Calculations on cubic Cs2GeF6 (space group Fm-3m) with r2SCAN yield a volume of 20.0 Å³ per atom. Measurements on Cs2GeF6 (Fm-3m) find a volume of 20.18 Å³/atom (diffraction).
With PBEsol, we obtain for rhombohedral Pb2NH (space group R-3m) a lowest optical phonon at the zone centre (negative if imaginary) of -227.0 cm⁻¹.